DFT results

## ZB indium(III) phosphide, +1.5% uniaxial strain along [110], other dimensions held
GW (G₀W₀@LDA) results
theoretical E_g: 1.0 eV
experiment: unstrained InP (zinc blende, F-43m): band gap = 1.34 eV (300 K)

## alpha-quartz-type carbon dioxide, at 9 GPa
r2SCAN+D3(BJ)-ATM results
H − H(P6222): -230.3 meV per atom

## MoS4W, 2D form
DFT (PBEsol) results
ionization potential: 5.8 eV

## fcc titanium
DFT (PBE) results
V/N: 18 Å^3/atom
experiment: Ti (P63/mmc): volume = 17.66 Å³/atom (diffraction)

## AlB3N2Sb2 (Pmm2)
DFT (PBEsol) results
average DOS within approximately ±0.2 eV of the Fermi level: 0.325 states/eV per atom

## ScBi2FeO6 (R3), +2% biaxial strain in the (0001) plane, other dimensions held
PBE+U results
remark: doubtful
electron effective mass: 4.00 m_e

## diamond (carbon), +1.5% biaxial strain in the (111) plane
HSE06 hybrid DFT results
theoretical direct gap E_g,dir: 6.721 eV
experiment: unstrained C (Fd-3m): smallest direct gap = 7.3 eV (ultraviolet reflectance with Kramers-Kronig analysis)

## C2InY6Zn (P4/mmm, no. 123)
MACE-MPA-0 (machine-learned potential) results
E_f: -0.4 eV atom⁻¹

## TaNb3N4 (C2), +2.25% shear strain between [100] and [001]
rVV10 results
remark: doubtful: the k-points may have missed a band edge, or a crossing of bands
theoretical E_g: 0.4 eV

## Co5Mn2Pt3 (P3m1, no. 156)
PET-OMat-S (machine-learned potential) results
lowest Γ-point phonon frequency excluding acoustic modes (imaginary reported as negative): 16.20 cm^-1

## AuCuHf4 (C2/m, no. 12), -3% biaxial strain in the (001) plane, other dimensions held
DFT (PBE) results
average DOS within approximately ±0.2 eV of the Fermi level: 0.476 states/eV per atom
E_strain: 34.45 meV per atom
average in-plane normal stress (+ tensile, − compressive): -9.840 GPa

## Al3InO6 (R3, no. 146), on the lattice of InGa3O6
DFT-LDA results
electron effective mass: 0.31 m_e

## Ba6BiNa2O12Ta (R-3, no. 148)
DFT-LDA results
electron effective mass: 0.83 m_e

## CCr2NNb2 (P4mm, no. 99), +3% uniaxial strain along [100]
DFT (PBE) results
theoretical E_g: 0.0 eV

## Zn5S2Se3 (I-4m2), +1.5% biaxial strain in the (100) plane
PBE+D3(BJ) results
electron effective mass: 0.12 m_e

## Co3Pd (C2/m, no. 12)
optB88-vdW results
magnetic moment: 1.3 μB per atom